[r2SCAN] orthorhombic BaPbMnO4 (#42), same cell size and shape as BaCaMnO4: net magnetization = 0.00 μ_B/atom
[r2SCAN] trigonal BaTiS3 (#156): lattice constant a = 4.359 Å, unit cell dimension c = 7.211 Å, density ρ = 3.937 g/cm3, average distance from each atom to its closest neighbor = 2.589 Å
[PET-OMat-S (machine-learned potential)] orthorhombic Nb2WMo4 (#42), under an applied pressure of 2 GPa: average volume per atom = 16.3 Å^3/atom
[r²SCAN+rVV10] monoclinic CdHg2S2Se (#5): lattice constant a = 7.029 Å, b-axis lattice constant = 4.275 Å, unit cell dimension c = 9.731 Å, density ρ = 7.484 g/cm3, average distance from each atom to its closest neighbor = 2.440 Å, lattice parameter β (conventional cell) = 94.66 degrees
[PET-OMat-S (machine-learned potential)] cubic Co4CuSe8 (#216): formation energy from the elements = -0.29 eV atom⁻¹
[rev-vdW-DF2] rhombohedral Pd2S3 (#166), under an applied pressure of 4.5 GPa: density of electronic states g(E) within roughly 0.2 eV on either side of the Fermi level = 0.302 states/eV per atom
[SevenNet-l3i5 (machine-learned potential)] orthorhombic MnPbSb2O8 (#65), same cell size and shape as MnSnSb2O8: bulk modulus B0 = 173 GPa
[r2SCAN] trigonal Zr3NbMg2C2 (#164), 0% unlike-species pairs, P3m1 ordering: density ρ = 4.944 g/cm3, average distance from each atom to its closest neighbor = 2.507 Å, lattice constant a = 3.304 Å, unit cell dimension c = 31.20 Å
[PBEsol+DMFT] monoclinic Fe2P2O7 (#12), uniaxial strain ε = +0.5% along [010]: largest long-lived d-shell local moment in the paramagnetic state = 3.876 μ_B, max. instantaneous d moment = 3.893 μ_B
[MS-PBEl] Fe3Pb (P63/mmc): net magnetization = 1.97 μ_B/atom
[PBEsol] trigonal Mg6Rh2Pt (#164): average volume per atom = 16.5 Å^3/atom
[r2SCAN] orthorhombic CoAsS (#31), starting from the P21 structure: total energy with respect to the Pca21 structure = -6.01 meV/atom
[LAK] InGa2BSb4 (R3m): density of electronic states g(E) within roughly 0.2 eV on either side of the Fermi level = 0.055 states/eV per atom
[PET-MAD-S 1.6 (machine-learned potential)] tetragonal Ta6VRu (#139): formation energy from the elements = -0.16 eV atom⁻¹
[optPBE-vdW] W4MoGe3 (I4/mcm): density of electronic states g(E) within roughly 0.4 eV on either side of the Fermi level = 0.642 states/eV per atom
[PET-MAD-S 1.6 (machine-learned potential)] monoclinic Sn7Si5 (#6): minimum optical phonon frequency ω_min at the Γ point (imaginary modes negative) = 39.17 1/cm
[PET-OMat-S (machine-learned potential)] cubic MnZnSc4Se8 (#216): modulus of rigidity (Hill average) = 22.81 GPa, Hill-averaged Young's modulus = 60.74 GPa, elastic modulus C11 = 82.92 GPa, elastic modulus C12 = 48.68 GPa, elastic modulus C44 = 27.64 GPa, isotropic Poisson ratio (VRH) = 0.332
[rev-vdW-DF2] GeAs2Te4 (R-3m), +2% uniaxial strain along [11-20]: mean ε_trans = -0.663 %
[HISS+SOC] rhombohedral BiAsS3 (#160), same cell size and shape as BiAsSe3: theoretical Eg (direct) = 1.358 eV
[r2SCAN] LuGaB2O6 (R-3): bulk modulus B0 = 184 GPa
[HSE06] W2S3 (P21/m): theoretical VBM–CBM gap = 0.00 eV
[PET-OMat-S (machine-learned potential)] orthorhombic TaVGe (#74), uniaxial strain ε = -2.4% along [100]: energy relative to the unstrained structure = 4.618 meV/atom, applied uniaxial stress (σ > 0 for tension) = -3.723 GPa
[MACE-MPA-0 (machine-learned potential)] monoclinic BaTiS4 (#15): average volume per atom = 27.8 Å^3/atom
[PET-OMat-S (machine-learned potential)] bcc Ag, under an applied pressure of 2 GPa: average volume per atom = 17.5 Å^3/atom; vs expt.: Ag (Fm-3m) at ambient pressure: volume 16.87 Å³/atom (diffraction)
[MS2] monoclinic W5Mo7 (#10), (001)-plane biaxial strain: +1%: theoretical VBM–CBM gap = 0.00 eV
[HSE06] orthorhombic K3AuSn4 (#59), under an applied pressure of 1 GPa: longest Sn–neighbour distance in the first coordination sphere = 3.119 Å, change in cell volume = -5.661 %
[r2SCAN] Ge6S2SeTe3 (Pmmm): theoretical VBM–CBM gap = 0.00 eV
[vdW-DF2] cubic NbFe2Si (#225): minimum optical phonon frequency ω_min at the Γ point (imaginary modes negative) = 197.9 1/cm, reflectance at 589 nm = 62.67 %, real part of the complex refractive index at 589 nm = 5.854, imaginary part of the refractive index at 589 nm = 3.968, real part of the complex refractive index at 193 nm = 1.668, imaginary part of the refractive index at 193 nm = 2.125
[PBEsol] tetragonal CaZnSiGeN4 (#82), (001)-plane biaxial strain: +1%: theoretical Eg (direct) = 2.466 eV
[N12] orthorhombic Fe3Ir2PdNi6 (#25), (001)-plane biaxial strain: +2.4%: net magnetization = 1.06 μ_B/atom
[PBEsol] cubic Ba2NdRuO6 (#225): lattice constant a = 8.334 Å, density ρ = 7.068 g/cm3, average distance from each atom to its closest neighbor = 2.187 Å
[HSE06] orthorhombic MnFe5GeGa (#38), uniaxial strain ε = +1% along [010] (remark: doubtful): average volume per atom = 13.6 Å^3/atom